{"formula": "Pt₈Li", "sg": "I4/mmm, no. 139", "xc": "HISS", "mean atomic volume [Å3/atom]": 15}
{"formula": "Co₃Fe", "sg": "Pmmn, no. 59", "xc": "DFT (PBEsol)", "mean atomic volume [Å3/atom]": 11}
{"formula": "BaCuO2", "sg": "Cmmm", "xc": "HSE06 hybrid DFT", "mean atomic volume [Å3/atom]": 15}
{"formula": "PbZn₄Te₅", "sg": "I4/mmm, no. 139", "xc": "optPBE-vdW", "mean atomic volume [Å3/atom]": 27}
{"formula": "Ti₃Ga", "sg": "I4/mmm, no. 139", "xc": "DFT (PBEsol)", "mean atomic volume [Å3/atom]": 16, "lab value": "Ti3Ga (P63/mmc): volume = 16.54 Å³/atom (diffraction)"}
{"formula": "C₅FeO₅", "sg": "C2/c, no. 15", "case": "+1.2% (100) biaxial strain", "xc": "HSE06+D3", "mean atomic volume [Å3/atom]": 16, "lab value": "unstrained C5FeO5 (C2/c): volume = 16.01 Å³/atom (diffraction)"}
{"formula": "Mn2Fe3In4", "sg": "P-3m1", "case": "at 12 GPa", "xc": "r2SCAN meta-GGA", "mean atomic volume [Å3/atom]": 15}
{"formula": "rocksalt indium monoantimonide", "sg": "Fm-3m, no. 225", "xc": "r2SCAN meta-GGA", "mean atomic volume [Å3/atom]": 28, "lab value": "InSb (F-43m): volume = 33.98 Å³/atom (diffraction)"}
{"formula": "La3SnN2", "sg": "I4/mmm", "xc": "PET-OMAD-S (machine-learned potential)", "mean atomic volume [Å3/atom]": 24}
{"formula": "RbLiMoO4", "sg": "P63", "xc": "PET-OMat-S (machine-learned potential)", "mean atomic volume [Å3/atom]": 19}
{"formula": "BaAgAl3", "sg": "I4mm", "xc": "PBEsol+U", "mean atomic volume [Å3/atom]": 23}
{"formula": "Y₂CuZn₄Ga₃", "sg": "P-4m2, no. 115", "case": "-1% (100) biaxial strain", "xc": "HSE06 hybrid DFT", "mean atomic volume [Å3/atom]": 18}
{"formula": "Sc₄IrNi₂Zn", "sg": "R-3m, no. 166", "xc": "r2SCAN meta-GGA", "mean atomic volume [Å3/atom]": 17}
{"formula": "Ti₃Ni₄", "sg": "R-3, no. 148", "case": "under 3 GPa", "xc": "DFT (PBEsol)", "mean atomic volume [Å3/atom]": 12, "lab value": "Ti3Ni4 (R-3) at ambient pressure: volume = 13.03 Å³/atom (293 K, diffraction)"}
{"formula": "Mn3Fe2Ni2", "sg": "Imm2", "case": "at 5 GPa", "xc": "MEAM (force field)", "mean atomic volume [Å3/atom]": 12}
{"formula": "IrRu₅", "sg": "Cmmm, no. 65", "case": "under 9 GPa", "xc": "r2SCAN meta-GGA", "mean atomic volume [Å3/atom]": 13}